| formula | symmetry | case | observed | theory | remark | result |
|---|---|---|---|---|---|---|
| C40 VSi2 | #181 | - | bulk modulus 167.2 GPa (single crystal, Hill average of measured single-crystal elastic constants) | DFT-PBEsol | - | bulk modulus 188 GPa |
| K2PdHg2Cl8 | C2/m | - | - | DFT-HSE06 | - | calculated band gap 3.19 eV |
| monoclinic Co3PtCu4 | #10 | +1.6% biaxial strain in the (001) plane, other dimensions held | - | DFT-r2SCAN | - | density of states within about 0.2 eV of the Fermi level 0.593 states/eV per atom; spin polarisation near the Fermi level -53.52 %; largest spin moment on one atom 1.996 μB; energy relative to the unstrained cell 6.439 meV/atom; mean in-plane stress, positive in tension 5.510 GPa |
| rhombohedral C4F6 | #166 | at 6 GPa | - | HSE06+D3 | - | lattice constant a 6.990 Å; lattice constant c 7.541 Å; density 2.530 g/cm³; mean distance to the nearest neighbour 1.307 Å; shortest distance from F to its first shell of neighbours 1.338 Å; longest distance from F to its first shell of neighbours 1.338 Å |
| tetragonal V4Mo3Co | #123 | - | - | DFT-r2SCAN | doubtful: two programs disagree under PBEsol | refractive index at 589 nm 3.633; extinction coefficient at 589 nm 3.974; extinction coefficient at 193 nm 2.800 |
| monoclinic Cu2HgO3 | #12 | - | - | DFT-r2SCAN | - | density of states within about 0.4 eV of the Fermi level 0.427 states/eV per atom |
| orthorhombic LiSe | #64 | - | - | DFT-HSE06 | - | volume 19.7 Å³ per atom |
| OsReO6 | - | 2D slab, +0.8% biaxial strain in its plane | - | DFT-PBEsol | - | net moment 0.13 μB per atom |
| monoclinic Ag2Sn5 | #12 | - | - | HISS+SOC | - | density of states within about 0.2 eV of the Fermi level 0.339 states/eV per atom |
| Zn2InP2 | I4/mmm | - | - | DFT-r2SCAN | - | energy of formation -0.02 eV per atom |
| tetragonal ScRuZn5 | #123 | - | - | rMS-RPBEl | - | volume 16.9 Å³ per atom |
| CO2-III | - | - | - | r2SCAN+D4 | - | mean electron mass 0.71 electron masses |
| rhombohedral Ag7Zr6F31 | #148 | +1% uniaxial strain along [11-20] | - | DFT-HSE06 | - | mean electron mass 0.72 electron masses |
| orthorhombic Hf3Pd4Si4 | #71 | - | - | MACE-MPA-0 (machine-learned potential) | - | bulk modulus 174 GPa |
| tetragonal CuGa2Te4 | #111 | - | - | DFT-PBEsol | - | volume 28.4 Å³ per atom |
| hexagonal Rh3Ni | #194 | - | - | r2SCAN-L | - | density of states within about 0.2 eV of the Fermi level 1.188 states/eV per atom; spin polarisation near the Fermi level -28.11 %; largest spin moment on one atom 0.919 μB |
| orthorhombic CaRhFeAsP | #44 | +0.75% shear strain between [010] and [001] | - | PBEsol+DMFT | - | largest lasting moment of a d shell in the paramagnet 0.352 μB; largest instantaneous moment of a d shell 1.772 μB; mass enhancement of the quasiparticles 1.288 |
| orthorhombic SrNi2O3 | #65 | - | - | WC | doubtful | net moment 0.12 μB per atom |
| La4AgAuGa4 | Cm | - | - | PET-OMAD-S (machine-learned potential) | - | shear modulus (Hill average) 29.05 GPa; Young's modulus (Hill average) 75.43 GPa; Poisson's ratio (Hill average) 0.298; longitudinal speed of sound in a polycrystal 3.570 km/s; transverse speed of sound in a polycrystal 1.914 km/s; elastic Debye temperature 221.1 K |
| tetragonal Ti2Rh8Zn3InGa2 | #139 | - | - | r2SCAN+rVV10 | - | density of states within about 0.4 eV of the Fermi level 0.237 states/eV per atom |
| rhombohedral Pd4In3 | #148 | +2.25% uniaxial strain along [1-100] | - | DFT-r2SCAN | - | volume 17.2 Å³ per atom |
| monoclinic PtSeBr | #12 | - | - | DFT-PBEsol | doubtful: it includes the strain energy of another functional's geometry | energy of formation -0.32 eV per atom |
| cubic TaRuCoGa | #215 | - | - | DFT-r2SCAN | doubtful: it includes the strain energy of another functional's geometry | energy of formation -0.47 eV per atom |
| LiBSe2 | I-42d | - | - | DFT-PBEsol | - | mean electron mass 0.40 electron masses |